DFT-LDA predicts that the (11-20) face of ordered In0.8Al0.2P0.6As0.4 (space group R3m) (6.2 Å thick film) has a calculated bandgap energy of 0.44 eV.
DFT (r2SCAN) gives Nb5Te4 (space group I4/m) a calculated bandgap energy of 0.00 eV.
SevenNet-l3i5 (machine-learned potential) predicts that MoP (space group P-6m2) has an atomic volume of 14.6 Å³ per atom. In the lab, it shows a volume of 14.35 Å³/atom (diffraction).
HSE06@PBE gives the (001) face of HfSnO4 (space group P2/c) (7.9 Å thick film) a calculated minimum direct band gap of 3.831 eV.
PET-OMat-S (machine-learned potential) gives the (100) surface of PdNiAlBi (space group Pmn21) (4.2 Å film) a surface energy of 0.96 J m-2.
DFT (PBE) predicts that the (010) face of ordered W0.8Mo0.2 (space group Fmmm) (4.5 Å thick film) has an E_vac − E_F of 4.56 eV.
MACE-MPA-0 (machine-learned potential) gives the (100) face of LaAgCoGe2 (space group I-4m2) (8.4 Å thick film) a surface energy of 0.98 J m-2.
r2SCAN+D4 predicts that a sheet of In4Se3S (space group C2/m) (2 layers) has a calculated bandgap energy of 1.61 eV.
rigid-ion Morse (force field) predicts that the (0001) face of ilmenite-type ZnTiO3 (13.8 Å thick film) has a surface energy of 0.98 J m-2.
SevenNet-0 (machine-learned potential) predicts that RuFe2 (space group Fmmm) has an incompressibility of 227 GPa.
DFT (PBEsol) gives Sb substituting for Ge in GeSi2N4 (space group Cc) (1 in 4) (remark: doubtful) a total magnetization of the cell of 0.926 μ_B.
DFT (PBE) predicts that vanadium at the Ti position in osbornite (TiN) (site fraction 1/16) has an electronic DOS in a window of about ±0.4 eV centered on the Fermi energy of 0.439 states/eV per atom.
DFT (PBEsol) predicts that LaCu2Ge2 (space group I4/mmm) has a unit cell dimension a of 4.170 Å and a cell parameter along the c axis of 10.07 Å. In the lab, it shows a = 4.265, c = 10.17 Å (CeAl2Ga2 type).
GFN1-xTB (tight binding) gives WMo3Se8 (space group Pmm2) an atomic volume of 19.7 Å³ per atom.
revTPSS predicts that CdSnS2 (space group R3m) (remark: doubtful) has a hole effective mass (harmonic mean over directions) of 0.985 m_0.
PBE+D3(BJ) gives ordered W0.75Mo0.25S1.25Se0.75 (space group Cm) a unit cell dimension a of 25.36 Å, a b lattice parameter of 3.199 Å and a cell parameter along the c axis of 5.538 Å.
DFT (PBE) gives Ge at the Al position (Ge_Al) in 413 MAX phase Ti4AlN3 (with 25% germanium) a unit cell dimension a of 3.000 Å, a cell parameter along the c axis of 23.31 Å, an average distance from the dopant site to its 12 nearest neighbors of 2.873 Å and an atomic volume change ΔΩ/Ω_0 of -0.268 %.
DFT (PBEsol) predicts that ordered CdS0.8Se0.2 (space group R3m) has an atomic volume of 25.4 Å³ per atom.
DFT-LDA predicts that I at the Te position (I_Te) (site 4 of 4) in Sc4GeTe7 (space group P-3m1) (site fraction 1/21) (remark: doubtful: it includes the strain energy of another functional's geometry) has a ΔE_sub of 0.36 eV.
DFT (PBEsol) predicts that the (001) face of rocksalt ZnO (space group Fm-3m) (10.7 Å thick film) has a calculated minimum direct band gap of 2.282 eV. Experimentally, bulk ZnO (P63mc) has a band gap of 3.37 eV (300 K).
DFT (PBE) gives the (11-20) face of PbSnSTe (space group R3m) (6.6 Å thick film) an EA of 3.99 eV.
rVV10 gives Ti2ZrRuO8 (space group Immm) (remark: doubtful: it includes the strain energy of another functional's geometry) a ΔH_f of -2.79 eV per atom.
DFT (r2SCAN) predicts that the (0001) face of Pt2Bi3Sb (space group R-3) (11.9 Å thick film) (remark: doubtful: it includes the strain energy of another functional's geometry) has a surface energy of 1.02 J m-2.
DFT-LDA gives a two-dimensional crystal of TiGaCl6 (space group R3) (2 ML) a calculated bandgap energy of 0.21 eV.
DFT-LDA gives the (100) face of TiO2-II (space group Pbcn) (6.8 Å thick film) a calculated minimum direct band gap of 2.533 eV. In experiments on bulk TiO2 (anatase, I41/amd), the smallest direct gap is 3.98 eV (experiment quoted from earlier work).
HSE06@PBE predicts that ordered Cs0.5Rb0.5Br0.5I0.5 (space group I4/mmm) has a calculated bandgap energy of 4.57 eV.
DFT-LDA predicts that As at the S position (As_S) in ordered In0.5Ga0.5S0.25Se0.75 (space group P3m1) (site fraction 1/4) (remark: doubtful: the moment doesn't fit the electron count, so bands are partly filled on this k-mesh) has a calculated gap between the highest occupied and lowest unoccupied levels of 0.000 eV.
DFT (PBE) predicts that a neutral Se-on-Bi antisite (Se_Bi) in LiBiSe2 (space group R-3m) (28-atom host supercell, chemical potentials taken from the elemental phases) has a formation energy of 2.56 eV.
DFT (r2SCAN) predicts that a two-dimensional crystal of GaSe has an EA of 3.48 eV.
SevenNet-0 (machine-learned potential) gives ordered PbTe0.5S0.25Se0.25 (space group Pmmm) a ΔH_f of -0.45 eV per atom.
PET-OMat-S (machine-learned potential) gives rocksalt SnC an atomic volume of 13.7 Å³ per atom.
DFT (PBEsol) predicts that the (11-20) face of ordered CdS0.5Se0.5 (space group P3m1) (8.4 Å thick film) has an EA of 4.26 eV.